First-principles data

| crystal | space group | case | functional | remark | atomic volume [Å³/atom] | experiment |
|---|---|---|---|---|---|---|
| cubic Bi2SnHg | Fm-3m, #225 | at 1.5 GPa | r²SCAN | - | 28.0 | - |
| monoclinic Mn6PdFe2 | C2/m, #12 | +1.6% biaxial strain in the (001) plane | GGA-PBEsol | not the ground state; doubtful | 11.2 | - |
| orthorhombic Cu5Co9 | Amm2, #38 | - | MEAM (force field) | - | 11.5 | - |
| Ca2PbI6 | P-31m | - | PBEsol+D3(BJ) | - | 37.0 | - |
| orthorhombic WV2Si6 | C222, #21 | +1% uniaxial strain along [001] | r2SCAN+SOC | - | 12.9 | - |
| In3TiSn2O6 | C2/m | - | MACE-MPA-0 (machine-learned potential) | - | 15.9 | - |
| hexagonal Ga2PdPtTi2 | P-6m2, #187 | - | r²SCAN | - | 15.2 | - |
| triclinic C10H6Se2 | P-1, #2 | +1% biaxial strain in the (001) plane | HSE06+D3 | - | 12.4 | unstrained C10H6Se2 (P-1): volume = 12.25 Å³/atom (298 K, diffraction) |
| Y6LuGaO | F-43m | - | rMS-RPBEl | - | 26.7 | - |
| tetragonal CuFeHf2 | P4/mmm, #123 | - | HSE | - | 16.2 | - |
| NbMo4Co | F-43m | - | r²SCAN | not the ground state; doubtful | 16.4 | - |
| orthorhombic TaYN2O | Fmmm, #69 | - | HSE | - | 12.2 | - |
| monoclinic RhAl | C2/m, #12 | - | SevenNet-0 (machine-learned potential) | - | 15.1 | - |
| tetragonal Mo3Si2 | P4/mbm, #127 | - | GGA-PBEsol | - | 14.1 | - |
| D022 niobium trialuminide | I4/mmm, #139 | +1% biaxial strain in the (110) plane | DFT-LDA | - | 15.6 | - |
| tetragonal InCuCo | I4mm, #107 | - | WC | - | 13.9 | - |
| monoclinic Na2Se5 | C2/m, #12 | - | GGA-PBEsol | - | 24.2 | - |
| tetragonal Ga4Ni5Mn | P4/mmm, #123 | - | PET-OMat-S (machine-learned potential) | - | 12.3 | - |
| Pu2C3-type yttrium sesquicarbide | - | +1.6% uniaxial strain along [001] | r²SCAN | - | 14.1 | - |
| rhombohedral GaMgAg2La4 | R-3m, #166 | - | r²SCAN | - | 28.5 | - |
| Sn5S2Se2Te | R3m | +1.6% biaxial strain in the (10-10) plane | HSE | - | 27.9 | - |
| tetragonal V2TaHfGe2 | P4mm, #99 | - | GGA-PBEsol | - | 15.4 | - |
| C15 Co2Ti | Fd-3m, #227 | - | PET-OMat-S (machine-learned potential) | - | 12.2 | volume = 12.55 Å³/atom (diffraction) |
| monoclinic HgCdMg4S6 | P2/m, #10 | - | MACE-MPA-0 (machine-learned potential) | - | 19.2 | - |
| rhombohedral Nb3Ta3HfC7 | R3m, #160 | at 5 GPa | GGA-PBEsol | - | 11.0 | - |
| trigonal PtPd6Ge4 | P3m1, #156 | - | GGA-PBEsol | - | 16.0 | - |
| monoclinic Ba4SnGeBi4 | Cm, #8 | +1.2% biaxial strain in the (010) plane | optPBE-vdW | - | 39.8 | - |
| bcc copper | - | - | optB88-vdW | - | 11.9 | Cu (Fm-3m): volume = 11.49 Å³/atom (180 K, diffraction) |
| beta-beryllium oxide | - | -1% uniaxial strain along [100] | GGA-PBEsol | - | 7.1 | unstrained BeO (P42/mnm): volume = 6.97 Å³/atom (diffraction) |
| cubic lithium arsenate | P-43n, #218 | +1.5% biaxial strain in the (001) plane | PET-OMAD-S (machine-learned potential) | - | 10.5 | - |
| orthorhombic IrAsTe | Pca21, #29 | -0.75% uniaxial strain along [010] | GGA-PBEsol | - | 19.5 | - |
| tetragonal Hf3Ta5 | P4/mmm, #123 | - | r²SCAN | - | 19.6 | - |